DFT results

Task: estimate the r2SCAN+U, with Ce³⁺ and U = 5 eV result for Ce2SbH3 (No. 164) (U: 5, valence: 3).
Answer: position of the highest occupied 4f level (r2SCAN+U) -2.9 eV and lowest-lying empty 4f level position calculated with r2SCAN + Hubbard U 2.8 eV

Q: What does r2SCAN meta-GGA give for KOs2B2 (I4/mmm)?
A: The net spin moment is 0.0 μB/atom.

Task: estimate the r2SCAN meta-GGA result for LaPdBiSb (No. 129).
Answer: formation energy -0.9 eV atom⁻¹

Q: What does r2SCANh give for Li3BN2 (No. 14)?
A: The calculated band-gap energy is 4.7 eV.

Task: estimate the r2SCAN meta-GGA result for Fe3WN4 (No. 221).
Answer: atomic volume 9 Å³/atom

Q: What does r2SCAN+U give for Cs3Fe3O2Cl8 (Imm2)?
A: The atomic volume is 37 Å³/atom.

Task: estimate the r2SCAN+U fit to orders result for BaFe2O4 (No. 182).
Answer: magnon bandwidth from energy mapping 144 meV, Weiss constant from a fit to ordered spin states -1456 K, spin-wave velocity v_sw from exchange constants fitted to different magnetic orders 46.4 km/s and mean-field T_N from exchange constants fitted to magnetic orderings 1402 K

Task: estimate the r2SCAN+rVV10 result for Mn5Fe2S8 (No. 111).
Answer: calculated band-gap energy 0.3 eV

Q: What does r2SCAN meta-GGA give for TiSn(BO3)2 (No. 148)?
A: The atomic volume is 11 Å³/atom.

Q: What does GGA-PBE give for Ba2FeCl6 (No. 225)?
A: The atomic volume is 26 Å³/atom.

Q: What does r2SCAN meta-GGA give for BaCu2Sb2 (No. 139)?
A: The D_calc is 6.96 g/cc, the E_hull (compound itself excluded from the hull) is 33 meV atom⁻¹, the cohesive energy (E_coh) is 3.50 eV atom⁻¹ and the total density of states (TDOS) at E_F is 0.35 per eV per atom.

When BaZr2F10 (C2/c) is measured, the volume is 14.96 Å³/atom (diffraction).
Q: What does PBE0 give for BaZr2F10 (C2/m)?
A: The atomic volume is 17 Å³/atom.

Task: estimate the rev-vdW-DF2 result for YOBr (No. 59).
Answer: formation energy -3.0 eV atom⁻¹

Task: estimate the GGA-PBE result for LaPt4Si2 (No. 136).
Answer: net spin moment 0.0 μB/atom

Task: estimate the GGA-PBE result for Ta5ZnB4 (No. 83).
Answer: net spin moment 0.0 μB/atom

Q: What does GGA-PBE give for Zr4Ti2Zn9Al3 (No. 166)?
A: The calculated band-gap energy is 0.0 eV.